DFT results

Q: What does GGA-PBEsol give for the (110) surface of CuSbTe [Pnma] (8.2 Å film)?
A: The E$_{vac}$ − E$_{VBM}$ is 4.80 eV.

Q: What does HSE06 hybrid DFT give for PtCu$_3$RuTa [No. 160]?
A: The calculated VBM–CBM gap is 0.00 eV.

Task: estimate the HSEsol result for RuNi$_3$Sr$_2$Ge$_4$ [No. 21].
Answer: D(E) averaged from about 0.4 eV below to about 0.4 eV above E$_F$ 0.373 states/eV per atom

Task: estimate the GGA-PBEsol result for TeO$_2$ (tellurium dioxide) [No. 43] (remark: doubtful: it relaxed to a cell whose proportions differ from the given one's by over 8%).
Answer: calculated VBM–CBM gap 3.40 eV
As measured, TeO2 (P41212) has a band gap of 3.58 eV (powder, 295 K, diffuse reflectance).

Task: estimate the GGA-PBEsol result for Si at the Ge position in CuGdGe [No. 194] (1-in-8 replacement).
Answer: a 4.180 Å, cell parameter along the c axis 7.479 Å, average distance from the impurity site to the 3 nearest atoms 2.369 Å and change in average atomic volume -0.318 %

Q: What does GGA-PBEsol give for a neutral vacant O site (next to 1 Bi and 2 Cu) in Bi$_5$Cu$_2$O$_{12}$ [No. 12] (38-atom cell, chemical potentials of the pure elements)?
A: The ΔE$_f$ is -0.35 eV.

Q: What does r2SCAN meta-GGA give for Ba3Mg3CuAu2 [P-62m]?
A: The heat of formation is -0.38 eV per atom.

Q: What does GGA-PBEsol give for ordered LiBr$_{0.5}$I$_{0.5}$ [No. 122]?
A: The lowest zone-center optical phonon frequency (negative if imaginary) is 48.33 1/cm, the direction-averaged optical dielectric constant is 3.108, the n$_∞$ (orientational average) is 1.763 and the Δn (n$_e$ − n$_o$) is 0.003.

Q: What does GGA-PBEsol give for the (110) surface of In$_2$PdZr [No. 123] (slab thickness = 4.5 Å)?
A: The calculated VBM–CBM gap is 0.00 eV.

Task: estimate the HSE06 hybrid DFT result for Sr3Ga2As4 [C2/c].
Answer: calculated widest band gap in the vicinity of the Fermi level 1.357 eV and calculated E$_{LUMO}$ − E$_{HOMO}$ 1.357 eV

Task: estimate the DFT-LDA result for a nanosheet of GaIn$_2$TeSe$_2$ (remark: doubtful).
Answer: E$_{vac}$ − E$_{VBM}$ 5.62 eV

Q: What does HSE06 hybrid DFT give for Mo at the Sr position (12-fold site) in Ruddlesden–Popper Ti$_2$Sr$_3$O$_7$ [No. 139] (16.7% Mo doping) (remark: doubtful: two programs disagree under PBEsol)?
A: The largest atomic spin magnetic moment is 1.598 Bohr magnetons.

Task: estimate the MS-PBEl result for the (100) surface of ZrPdAs$_2$ [No. 129] (slab thickness = 13.5 Å).
Answer: vacuum work function 4.39 eV

Q: What does r2SCAN meta-GGA give for the (001) surface of Sc3Se2S2 [C2/m] (19.1 Å film)?
A: The D(E) averaged from about 0.2 eV below to about 0.2 eV above E$_F$ is 0.310 states/eV per atom.

Q: What does r²SCAN+rVV10 give for Cl substituting for Br (next to 3 Mn) in MnFeBr4 [R-3m] (1 in 16)?
A: The a is 3.770 Å, the cell parameter along the c axis is 37.36 Å, the average distance from the impurity site to the 3 nearest atoms is 2.546 Å and the change in average atomic volume is -0.279 %.

Task: estimate the GGA-PBEsol result for Nb at the Ti position in TiNi [No. 62] (1-in-16 replacement).
Answer: substitutional energy 0.60 eV

Task: estimate the DFT-LDA result for Sb at the Si position in GaPtSi [No. 216] (1-in-8 replacement) (remark: doubtful: it includes the strain energy of another functional's geometry).
Answer: substitutional energy 0.44 eV

Task: estimate the GGA-PBEsol result for Pd$_8$Ti [No. 139].
Answer: lowest zone-center optical phonon frequency (negative if imaginary) 119.9 1/cm

Task: estimate the GGA-PBEsol result for a neutral Cd antisite on the Zn site (site 1 of 3) in Zn$_3$HgCd$_2$S$_6$ [No. 6] (24-atom cell, chemical potentials of the pure elements).
Answer: ΔE$_f$ 0.45 eV

Task: estimate the r2SCAN meta-GGA result for NbP$_2$ (niobium diphosphide) [No. 2].
Answer: mean atomic volume 16.0 Å3/atom

Q: What does r2SCAN meta-GGA give for InLu$_3$S$_2$O$_4$ [No. 1] (remark: doubtful)?
A: The hole eff. mass (directional harmonic avg.) is 2.620 mₑ.

Task: estimate the GAM result for the (100) surface of CoVS3 [P21/m] (11.6 Å film).
Answer: electron affinity χ 5.59 eV

Task: estimate the OFR2 result for the (0001) surface of InPt$_3$ [No. 194] (slab thickness = 9.2 Å).
Answer: D(E) averaged from about 0.2 eV below to about 0.2 eV above E$_F$ 1.098 states/eV per atom

Q: What does HSE06 hybrid DFT give for a neutral Al vacancy (next to 4 As) in Al6As5Sb [C222] (24-atom cell, from the pure elements) (remark: doubtful: it includes the strain energy of another functional's geometry)?
A: The ΔE$_f$ is 4.65 eV.